DFT results

zinc-blende beryllium oxide, at 8 GPa by r2SCAN+D3(BJ) => atomic volume 6.7 Å3/atom [measured: BeO (P63mc) at ambient pressure: volume = 6.90 Å³/atom (diffraction)]